Calculated properties

## Hg3SSeTe (P3m1, #156)
Stillinger-Weber (force field) results
cell volume per atom: 28.7 Å^3/atom

## Al3CuP2Se2 (P-4m2, #115)
PET-OMAD-S (machine-learned potential) results
cell volume per atom: 20.8 Å^3/atom

## AlInPt2Zn4 (P-6m2, #187)
LDA results
cell volume per atom: 15.9 Å^3/atom

## SnY (Cmcm, #63)
SevenNet-0 (machine-learned potential) results
cell volume per atom: 28.1 Å^3/atom

## CuC2NH2Br (P-1), +2.4% biaxial strain in the (010) plane
r2SCAN+D4 results
cell volume per atom: 13.6 Å^3/atom
experimental value: unstrained CuC2NH2Br (P-1): volume = 13.89 Å³/atom (120 K, diffraction)

## In4AsPBi2 (I-4), -0.75% biaxial strain in the (001) plane
r2SCAN results
cell volume per atom: 32.0 Å^3/atom

## Pb3Ge5 (Pmm2, #25)
LDA results
cell volume per atom: 27.2 Å^3/atom

## AlZr2Zn3Ir6 (Immm, #71)
PBEsol results
cell volume per atom: 14.7 Å^3/atom

## CoRhMo2 (Pmmm, #47), +3.6% uniaxial strain parallel to [001]
PET-MAD-S 1.6 (machine-learned potential) results
cell volume per atom: 13.9 Å^3/atom

## Ga3AlS2Se4 (Cm, #8)
HSE06 results
cell volume per atom: 27.9 Å^3/atom

## TaNbCuAl3 (R3m), +2% uniaxial strain along [1-100]
PBEsol results
cell volume per atom: 15.0 Å^3/atom

## Ni2PdVGe2 (P4mm, #99), at a pressure of 15 GPa
r2SCAN+SOC results
cell volume per atom: 12.4 Å^3/atom

## Ni2TiP2 (I4/mmm, #139)
optPBE-vdW results
cell volume per atom: 12.6 Å^3/atom

## Ag2CO3 (P21/m), at 8 GPa
r2SCAN results
cell volume per atom: 11.2 Å^3/atom
experimental value: Ag2CO3 (P21/m) at ambient pressure: volume = 12.57 Å³/atom (diffraction)

## NaKO (Cmce, #64)
PBEsol results
cell volume per atom: 19.7 Å^3/atom

## PtTe (R-3m, #166)
r2SCAN+D3(BJ) results
cell volume per atom: 22.8 Å^3/atom
experimental value: volume = 22.65 Å³/atom (diffraction)